- C16H8F6O2 in P21/c: HSE06 theoretical band gap 3.10 eV
- BaLa5Cr5TiO18 in P3: HSE06 sizes of the largest moments within atomic spheres (Cr) 2.42 μB
- ZnPd3Ti2 in P4mm: r2SCAN interband ε2 (0.5 eV) 23, interband ε2 (0.75 eV) 29, interband ε2 (1 eV) 30, interband ε2 (1.25 eV) 22, interband ε2 (1.5 eV) 24, interband ε2 (2 eV) 17
- Sr5P8 in C2/m: r2SCAN+rVV10 electron mass (along b) 0.46 m_e, electron mass (at 16° from [101]) 0.55 m_e, electron mass (at 11° from [10−1]) 1.3 m_e
- LaPdO3 in R-3c: HSE06 sizes of the largest moments within atomic spheres (Pd) 0.71 μB
- PdAgSbS3 in P2_12_12_1: r2SCAN energy of formation -0.33 eV/atom
- USrTl2F8 in Pmmm: r2SCAN+U shifted to the HSE06 gap refractive index at 589 nm (along a) 1.68, refractive index at 589 nm (along b) 1.67, refractive index at 589 nm (along c) 1.69
- PdNa2C2 in P-3m1: r2SCAN + spin-orbit coupling r2SCAN gap with the coupling 0.93 eV; vs measured: smallest direct gap = 2.09 eV (powder, diffuse reflectance)
- BiTaTi2 in P4/mmm: r2SCAN interband ε2 (3 eV) 18, interband ε2 (5 eV) 16
- TlB3O5 in C2/c: r2SCAN bulk over shear modulus 1.53, longitudinal sound speed 4.90 km/s, transverse sound speed 2.89 km/s, mean sound speed 3.21 km/s, Debye temperature 431 K, minimum lattice thermal conductivity 1.2 W/(m K)
- PbC2O4·2H2O in Pnma: r2SCAN+rVV10 mean Bader charge (Pb) 1.53 e, mean Bader charge (H) 0.61 e, mean Bader charge (C) 1.76 e, mean Bader charge (O) -1.25 e
- NiPtCu6 in P4/mmm: r2SCAN permittivity at 633 nm (ε1) -9.9, permittivity at 633 nm (ε2) 18
- MgRb6O4 in P6_3mc: r2SCAN nearest neighbours (Mg–O) 2.02 Å, nearest neighbours (Rb–O) 2.75 Å
- BiLa2As3 in Imm2: r2SCAN+rVV10 bulk modulus 64 GPa
- Mg2B in R-3m: r2SCAN width of hyperbolic range 0.40 eV, mean interband ε2 from 800 to 2500 nm 49
- BeFr2H4 in Pnma: r2SCAN electron density of states mass 1.3 m_e, effective density of conduction states at 300 K 3.7e+19 per cm³, distance to the next conduction band 0.00 eV, hole mass 3.3 m_e, hole density of states mass 3.7 m_e, effective density of valence states at 300 K 1.8e+20 per cm³